DFT results

crystal; symmetry; case; theory; remark; result; observed
AlFeN2SrTi; #11; -; PBEsol; -; "shear modulus 50 GPa; Young's modulus 133 GPa"; -
MnNbO4; #109; -; a study of an altermagnet's splitting in HSE06 (with r2SCAN+U's k-mesh correction); from a coarse k-mesh; mean altermagnetic splitting in HSE06 0.101 eV; -
LaAu3C3; Cm; -; r2SCAN; -; net moment 0.00 μB per atom; -
Ag3F14Fe3Zn; #166; -; r2SCAN, by a search for non-collinear orders; -; net moment with spins free to turn 0.00 μB per formula unit; -
B2SiTiW4; #140; -; the RPA on formation and cohesion (on r2SCAN's orbitals); -; cohesive energy by the RPA 7.19 eV per atom; -
Mg2O4Ti; #147; -; r2SCAN; -; energy of formation -3.12 eV per atom; Mg2O4Ti (Fd-3m): formation enthalpy -2164 kJ/mol, or -3.2046 eV/atom (298 K)
CaMnN3Ti; #62; -; r2SCAN; -; energy of formation -1.30 eV per atom; -
MgO4Y2; #61; -; r2SCAN; -; energy of formation -3.44 eV per atom; -
VCuSi; Pnma; -; r2SCAN; -; "largest atomic moment 1.01 μB; magnetisation 0.00 T; size of the spin polarisation at Fermi level 0.00 %; lead of parallel spins over the best other order -18 meV per magnetic atom"; -
GeLiTe2; #2; -; r2SCAN; -; electronic permittivity by r2SCAN 8.61; -
Cr3LaSn; #129; -; r2SCAN; -; "density 6.51 g/cm³; energy above competing phases 172 meV/atom; cohesive energy 3.73 eV/atom; states at Fermi level 0.31 per eV per atom"; -
Fe3RuY2; #166; u: 5.0, double counting: fixed, bands: r2scan, kelvin: 600; r2SCAN+DMFT at 600 K with U = 5 eV and a fixed double counting; -; magnetic ions' share of the states at the poorer edge of the gap by DMFT, taken as 0 if there is no gap or a wide band sets it 0.00 %; -
Ba4CdMoO12RuSc; #59; -; r2SCAN+U+rVV10; -; "shear modulus 81 GPa; Young's modulus 205 GPa"; -
C3CaZr5; #147; -; r2SCAN; -; energy of formation -0.67 eV per atom; -
AlNi2O4; #227; bands: r2scan, kelvin: 600; r2SCAN+DMFT on the frontier bands at 600 K; -; instantaneous local moment along one axis by DMFT on the frontier bands 1.77 μB; -
Fe2MnV4; #12; double counting: fixed, bands: r2scan, kelvin: 600; r2SCAN+DMFT at 600 K with a fixed double counting, paramagnetic; -; "paramagnet's gap by DMFT 0.0 eV; paramagnet's largest lasting local moment along one axis by DMFT 0.79 μB; largest instantaneous local moment along one axis by DMFT 2.17 μB"; -
Al3Ge3Ni; #164; -; r2SCAN; -; volume 19.1 Å³ per atom; -
CP2V4; #55; -; r2SCAN; -; volume 12.1 Å³ per atom; -
wolframite-type InO4V (1 1 1) surface; #13; -; PBEsol; -; surface energy 0.76 J/m²; -
brownmillerite Co2La2O5; -; -; r2SCAN+U; -; volume 13.8 Å³ per atom; -
AlCo4Fe3; #123; -; r2SCAN; -; "largest atomic moment 3.07 μB; magnetisation 1.90 T; size of the spin polarisation at Fermi level 75 %; lead of parallel spins over the best other order 250 meV per magnetic atom"; -
Sr3MoTe5; P-62m; -; r2SCAN; -; volume 31.5 Å³ per atom; -
Co2Mn3 (01-18) surface; #166; -; r2SCAN; -; work function 4.21 eV; -
SbTaTe6V; #3; -; r2SCAN+rVV10; -; energy of formation -0.28 eV per atom; -
NiO3Pd2; #131; -; r2SCAN+U; the magnetic order is undecided; net moment 0.11 μB per atom; -
CdCu3S5Sb; #81; -; r2SCAN+rVV10; -; volume 20.2 Å³ per atom; -
B2Ti3Y2; #59; -; r2SCAN; -; energy of formation -0.41 eV per atom; -
BCr3O6; #62; -; r2SCAN+U; -; bulk modulus 219 GPa; -
MgO3Re; #161; -; r2SCAN; -; "density 8.03 g/cm³; energy above competing phases 121 meV/atom; cohesive energy 5.61 eV/atom"; -
AuCs; #216; -; r2SCAN; -; volume 67.1 Å³ per atom; AuCs (Pm-3m): volume 38.60 Å³/atom (293 K, diffraction)
Cs2UO4; I4/mmm; -; HSE06; -; net moment 0.00 μB per atom; -
In4BiSb3; P2/m; -; r2SCAN+rVV10; -; volume 35.1 Å³ per atom; -